According to GGA-PBEsol, FeNi₃P₂ [C2/c] (remark: doubtful: it relaxed to a cell whose proportions differ from the given one's by over 8%) has a DOS within ~0.4 eV of EF of 0.480 states/eV per atom, a polycrystalline shear modulus in the Voigt-Reuss-Hill approximation of 60.76 GPa, an E_Hill of 166.6 GPa, a Poisson's ratio from the Hill-averaged bulk and shear moduli of 0.371, a longitudinal sound velocity vl (polycrystalline) of 6.324 km s⁻¹ and a S-wave velocity of the polycrystalline material of 2.864 km s⁻¹.
According to PET-OMat-S (machine-learned potential), V2Ir3Zn [P4/mmm] has an elastic stiffness c44 of 110.7 GPa, a Poisson's ratio from the Hill-averaged bulk and shear moduli of 0.307, a longitudinal sound velocity vl (polycrystalline) of 4.934 km s⁻¹, a S-wave velocity of the polycrystalline material of 2.603 km s⁻¹ and a Debye temperature from elastic constants of 359.1 K.
According to GGA-PBEsol, SnZn3S4 [P-43m] has a cell volume per atom of 22.3 Å³ per atom.
At the vdW-DF-C09 level, Ag₂Au₂GeSb₃ [P4/mmm] shows a calculated bandgap of 0.00 eV.
According to r²SCAN, Pb substituting for Mg in MgZnGaAl2 [I4mm] (1 in 5) has a DOS within ~0.4 eV of EF of 0.224 states/eV per atom.
At the PBEsol+DMFT level, a neutral O vacancy defect (site 2 of 2) in K₂PbCr₂O₈ [R3̄m] (cell size N_atoms = 26) shows a largest local d moment surviving at long times in the paramagnet of 1.714 μB and a maximum instantaneous local moment of a d shell of 2.187 μB.
At the HSE level, Ba₄As₂Se [Fd3̄m] shows a cell volume per atom of 45.6 Å³ per atom.
According to r²SCAN, hexagonal cadmium telluride has a lattice parameter along the a axis of 4.636 Å and a lattice parameter c of 7.602 Å. Experimentally, CdTe (P63mc) has a = 4.57, c = 7.47 Å.
According to GGA-PBEsol, a (110)-oriented RhPtGe surface [F4̄3m] (film 4.1 angstroms in thickness) has a vacuum work function of 5.17 eV.
At the HSE level, a (10-10) film of PbSnS2 (about 8 Å thick ({211} on the underlying cubic axes), with Sr for the outermost Pb) shows a calculated bandgap of 0.91 eV.
According to r²SCAN, a Pd atom occupying a Nb lattice site in WC-type niobium nitride [P6̄m2] (1 out of 18) has a DOS within ~0.4 eV of EF of 0.162 states/eV per atom.
According to optPBE-vdW, a Gd atom occupying a Nb lattice site in niobium monosulfide [P3m1] (1 out of 18) has a DOS within ~0.4 eV of EF of 0.603 states/eV per atom, a spin polarization around the Fermi energy of -4.47 %, a total magnetic moment per cell of 6.673 μB and a largest on-site spin moment of 6.699 μB.
At the HSE level, a neutral Ta vacancy defect (next to 12 Co, 2 Nb and 2 Ta) in TiTa₂NbCo₈ [Pmm2] (cell size N_atoms = 24) shows a DOS within ~0.4 eV of EF of 0.571 states/eV per atom, a spin polarization around the Fermi energy of 16.94 %, a total magnetic moment per cell of 29.43 μB and a largest on-site spin moment of 2.157 μB.
At the r²SCAN level, a Rb atom occupying a Cs lattice site (19-fold site) in Cs₂NaGaF₆ [R3̄m] (1 out of 8) shows a calculated largest eigenvalue gap in the neighborhood of the Fermi level of 7.245 eV and a calculated ε(lowest unoccupied) − ε(highest occupied) of 7.245 eV.
At the r²SCAN level, Sb substituting for Ge (8-fold site) in Ca2ScPd4Ge3 [P-4m2] (6.67% Sb) shows an average of the 8 shortest interatomic distances from the doping site of 2.904 Å and an atomic volume change ΔΩ/Ω0 of 0.923 %.
According to r²SCAN, a 2D form of Si₂Te [Cmcm] (1 ML) has a vacuum work function of 4.13 eV.